Calculated properties

Q: What does DFT (PBEsol) give for BaAs<sub>2</sub>N in C2/m?
A: The ΔE<sub>f</sub> is -0.28 eV/atom.

Q: What does HSE06 hybrid DFT give for K2GaF5 in P4/mmm?
A: The ΔE<sub>f</sub> is -2.91 eV/atom.

Task: estimate the MACE-MPA-0 (machine-learned potential) result for ordered YTe<sub>0.5</sub>Se<sub>0.5</sub> in P4mm.
Answer: ΔE<sub>f</sub> -1.52 eV/atom

Task: estimate the rSCAN result for Ca<sub>6</sub>SnO<sub>8</sub> in Fm-3m (remark: doubtful: it includes the strain energy of another functional's geometry).
Answer: ΔE<sub>f</sub> -3.02 eV/atom

Q: What does DFT-LDA give for TiTe<sub>2</sub> in P6<sub>3</sub>/mmc (remark: doubtful: it includes the strain energy of another functional's geometry)?
A: The ΔE<sub>f</sub> is -0.59 eV/atom.
Experimentally, TiTe2 (P-3m1) has a formation enthalpy of -50.9 kcal/mol.

Task: estimate the rev-vdW-DF2 result for Pd6In3Hf2Ga in Cmmm (remark: doubtful: it includes the strain energy of another functional's geometry).
Answer: ΔE<sub>f</sub> -0.61 eV/atom

Q: What does HSE06 hybrid DFT give for ordered BeHg<sub>0.5</sub>Zn<sub>0.5</sub>Se<sub>2</sub> in P3m1?
A: The ΔE<sub>f</sub> is -0.66 eV/atom.

Q: What does MACE-MPA-0 (machine-learned potential) give for AuInAg<sub>2</sub> in P4mm?
A: The ΔE<sub>f</sub> is -0.08 eV/atom.

Task: estimate the SCAN result for ordered Mg<sub>0.2</sub>Zn<sub>0.8</sub>Te in I-4m2 (remark: doubtful: it includes the strain energy of another functional's geometry).
Answer: ΔE<sub>f</sub> -0.57 eV/atom

Task: estimate the r2SCAN meta-GGA result for MgNb<sub>2</sub>O<sub>6</sub> in P2<sub>1</sub>/c.
Answer: ΔE<sub>f</sub> -2.91 eV/atom
Measurements on MgNb2O6 (Pbcn) find a formation enthalpy of -2576 kJ/mol (powder, DSC heat of reaction of MgO with Nb2O5).

Task: estimate the optB88-vdW result for Ga<sub>2</sub>Si<sub>2</sub>S<sub>3</sub>O<sub>3</sub> in P1 (remark: doubtful: it includes the strain energy of another functional's geometry).
Answer: ΔE<sub>f</sub> -1.40 eV/atom

Q: What does HSE06 hybrid DFT give for YPd5Sn in P4/mmm?
A: The ΔE<sub>f</sub> is -0.91 eV/atom.

Q: What does MACE-MPA-0 (machine-learned potential) give for ZnIn<sub>2</sub>SnN<sub>4</sub> in I-4?
A: The ΔE<sub>f</sub> is 0.03 eV/atom.

Task: estimate the rVV10 result for HfTi<sub>2</sub>S<sub>4</sub>Se<sub>2</sub> in P-3m1.
Answer: ΔE<sub>f</sub> -1.40 eV/atom

Q: What does HSE06 hybrid DFT give for In<sub>3</sub>Cr<sub>2</sub>NiO<sub>6</sub> in C2/m (remark: not the ground state)?
A: The ΔE<sub>f</sub> is -1.49 eV/atom.

Q: What does DFT (PBEsol) give for LiFeO<sub>6</sub>Cl in P312?
A: The ΔE<sub>f</sub> is -0.56 eV/atom.

Task: estimate the PET-OMat-S (machine-learned potential) result for Hf<sub>2</sub>Co<sub>3</sub>Al in Cmmm.
Answer: ΔE<sub>f</sub> -0.45 eV/atom

Task: estimate the PET-OMat-S (machine-learned potential) result for Al<sub>3</sub>SbAs<sub>2</sub> in I-4m2.
Answer: ΔE<sub>f</sub> -0.34 eV/atom

Q: What does PET-MAD-S 1.6 (machine-learned potential) give for Ge3Si in P-6m2?
A: The ΔE<sub>f</sub> is 0.01 eV/atom.

Task: estimate the PET-MAD-S 1.6 (machine-learned potential) result for Hg<sub>4</sub>MgZnSe<sub>4</sub>Te<sub>2</sub> in C222.
Answer: ΔE<sub>f</sub> -0.52 eV/atom

Task: estimate the rVV10 result for BiNO<sub>2</sub>F<sub>6</sub> in Cmmm.
Answer: ΔE<sub>f</sub> -1.41 eV/atom

Q: What does HSE06 hybrid DFT give for Ge2SSe3 in P-3m1 (remark: doubtful: it includes the strain energy of another functional's geometry)?
A: The ΔE<sub>f</sub> is -0.10 eV/atom.

Task: estimate the MACE-MPA-0 (machine-learned potential) result for Au<sub>3</sub>PS<sub>4</sub> in Pmn2<sub>1</sub> (remark: doubtful: it relaxed to a cell whose proportions differ from the given one's by over 8%).
Answer: ΔE<sub>f</sub> -0.04 eV/atom

Task: estimate the RPA@r2SCAN result for Nb3Ge in Pm-3m.
Answer: ΔE<sub>f</sub> -0.25 eV/atom

Q: What does r2SCAN meta-GGA give for Hf<sub>4</sub>RhCd in P4/mmm?
A: The ΔE<sub>f</sub> is -0.38 eV/atom.

Task: estimate the SevenNet-0 (machine-learned potential) result for FeNi<sub>2</sub>Te<sub>4</sub> in C2/m.
Answer: ΔE<sub>f</sub> -0.19 eV/atom

Q: What does PET-OMAD-S (machine-learned potential) give for ZrRhAl5 in P4/mmm?
A: The ΔE<sub>f</sub> is -0.63 eV/atom.

Task: estimate the DFT-LDA result for Au3TaSeTe3 in R3m.
Answer: ΔE<sub>f</sub> -0.21 eV/atom

Q: What does LAK give for ordered Cd<sub>0.2</sub>Hg<sub>0.8</sub>Se<sub>0.4</sub>Te<sub>0.6</sub> in R3m (remark: doubtful: it includes the strain energy of another functional's geometry)?
A: The ΔE<sub>f</sub> is -0.13 eV/atom.

Q: What does DFT (PBEsol) give for ScAuIn5 in P4/mmm?
A: The ΔE<sub>f</sub> is -0.24 eV/atom.

Task: estimate the PBEsol+D3(BJ) result for BaSrAuSb in F-43m.
Answer: ΔE<sub>f</sub> -0.98 eV/atom

Q: What does WC give for Cs2CoF6 in Fm-3m (remark: doubtful: it includes the strain energy of another functional's geometry)?
A: The ΔE<sub>f</sub> is -2.44 eV/atom.